formula; space group; case; theory; remark; result; expt.
InMoIr2; P4/mmm; on the lattice of MgMoIr2; LAK; -; "electronic density of states near the Fermi level (within about 0.2 eV) 0.422 states/eV per atom; average band velocity magnitude at E_F 6.786 10⁵ m/s"; -
hexagonal Laves phase Os2Y; -; +1.2% biaxial strain in the (0001) plane; r2SCAN; -; "electronic density of states near the Fermi level (within about 0.4 eV) 0.917 states/eV per atom; mean in-plane stress σ_∥ (positive = tensile) 2.811 GPa"; -
Te4As3PO2; No. 8; -; MACE-MPA-0+D3(BJ) (machine-learned potential); -; lowest zone-centre optic mode frequency (negative when imaginary) -49.19 cm^-1; -
Hg3Mg2S4Se; No. 44; -; PET-OMAD-S (machine-learned potential); without LO-TO splitting; highest Γ-point phonon frequency 348 cm^-1; -
Bi3SbTe6; No. 166; at 6 GPa; PBE0-1/3; -; calculated bandgap energy 1.20 eV; -
Pt5Se8Te2; No. 156; -; r²SCAN+rVV10; -; formation energy per atom -0.43 eV per atom; -
red lead (Pb3O4); No. 55; -; TPSS; doubtful: it includes the strain energy of another functional's geometry; formation energy per atom -1.09 eV per atom; Pb3O4 (P42/mbc): formation enthalpy -718.4 kJ/mol (298.15 K)
Mn3As; No. 182; -; HSE06; not the ground state; net spin moment 2.62 μB per atom; -
Ru2Mo; No. 12; +2% uniaxial strain along [100]; r2SCAN; -; "longest Ru bond length in the first coordination shell 2.853 Å; mean transverse strain ε_trans -0.528 %"; -
Y2TaNbSn2; P-4m2; +1.5% shear strain between [110] and [001]; PBEsol+DMFT; -; "maximum long-time d-shell magnetic moment in the paramagnetic phase 0.124 μ_B; largest instantaneous d-shell moment m_inst 1.732 μ_B; QP mass enhancement 1.022"; -
La2NTeF; No. 12; -; PBEsol; doubtful; electron effective mass 1.01 mₑ; -
RuBi4Br2; I4/m; +3% biaxial strain in the (110) plane; r²SCAN+D3(BJ); doubtful: the cells may differ in a second way, such as a distortion that only some of them made, so their differences needn't come from the stated change; "harmonic mean of the directional hole effective masses 0.856 mₑ; strain-induced change in total energy 5.847 meV/atom; mean in-plane stress σ_∥ (positive = tensile) 1.238 GPa"; -
SnPt4Sc5; No. 123; +0.8% uniaxial strain along [100]; r2SCAN; -; electronic density of states near the Fermi level (within about 0.2 eV) 0.560 states/eV per atom; -
manganese(II) fluoride (MnF2); No. 139; -; HISS; -; largest on-site spin moment 4.589 μ_B; MnF2 (rutile, P42/mnm): ordered moment 5 μB (for Mn)
TaAuLi2Se2S2; No. 42; on the lattice of Li2AgTaSe2S2; PBEsol; -; electron effective mass 0.36 mₑ; -
BiAlTe; No. 62; on the lattice of InBiTe; PBEsol; -; calculated lowest direct bandgap 0.646 eV; -
InNi2Co; No. 123; -; RPA@PBEsol; doubtful: it includes the strain energy of another functional's geometry; formation energy per atom 0.03 eV per atom; -
Al12Pt3Co; No. 123; -; PET-OMat-S (machine-learned potential); -; average volume per atom 14.7 A^3/atom; -
Ni2CuIn4; R-3m; -; r2SCAN; -; formation energy per atom -0.06 eV per atom; -
C10H16N2O8Pd; No. 1; at 0.5 GPa; r²SCAN+rVV10; doubtful: the cell isn't fully relaxed; average volume per atom 8.1 A^3/atom; C10H16N2O8Pd (P1) at ambient pressure: volume 8.65 Å³/atom (200 K, diffraction)
Al3Ni2Ir3Ti2; No. 99; -; PET-OMat-S (machine-learned potential); -; average volume per atom 13.6 A^3/atom; -
PdPtZr3Hf3; No. 146; -; r2SCAN; -; "second-order elastic constant C33 160.4 GPa; second-order elastic constant C44 46.16 GPa; Hill-averaged Poisson ratio 0.397; speed of sound (longitudinal, polycrystalline) 3.900 km s⁻¹; S-wave velocity of the polycrystalline material 1.612 km s⁻¹; elastic Debye temperature θ_D 200.2 K"; -
L21 SnCuNi2; -; +3% uniaxial strain along [110]; r²SCAN+SOC; -; average volume per atom 13.0 A^3/atom; unstrained SnCuNi2 (Fm-3m): volume 13.05 Å³/atom (diffraction)
Ta4CrW3N4; I4mm; +1.5% biaxial strain in the (001) plane; HISS; -; "electronic density of states near the Fermi level (within about 0.4 eV) 0.228 states/eV per atom; strain-induced change in total energy 12.01 meV/atom; mean in-plane stress σ_∥ (positive = tensile) 10.76 GPa"; -
NiPt2CoFe2; No. 99; -; r2SCAN; -; average volume per atom 12.9 A^3/atom; -
NiPdSi; No. 129; -; PBEsol; -; formation energy per atom -0.73 eV per atom; -
gallium trichloride (GaCl3); No. 2; -; LDA; -; average volume per atom 25.9 A^3/atom; GaCl3 (C2/m): volume 29.31 Å³/atom (diffraction)
C4H4I2CdN2; No. 15; -; r²SCAN+D3(BJ); -; formation energy per atom -0.19 eV per atom; -
CdAuKS2; No. 13; +1% uniaxial strain along [100]; r2SCAN; -; average volume per atom 26.3 A^3/atom; -
NiPt2Ta; No. 139; +2% uniaxial strain along [001]; r2SCAN; -; "lattice parameter a 3.832 Å; cell length c 7.956 Å; ρ 17.90 g/cm3; mean NN distance 2.710 Å; shortest center-to-vertex distance in the Ni coordination polyhedron 2.710 Å; longest Ni bond length in the first coordination shell 2.762 Å"; -
LiAgBa2Te2F2; No. 115; -; HSE06; -; average volume per atom 25.0 A^3/atom; -
BiSnAu2; No. 156; -; PET-OMat-S (machine-learned potential); -; average volume per atom 25.2 A^3/atom; -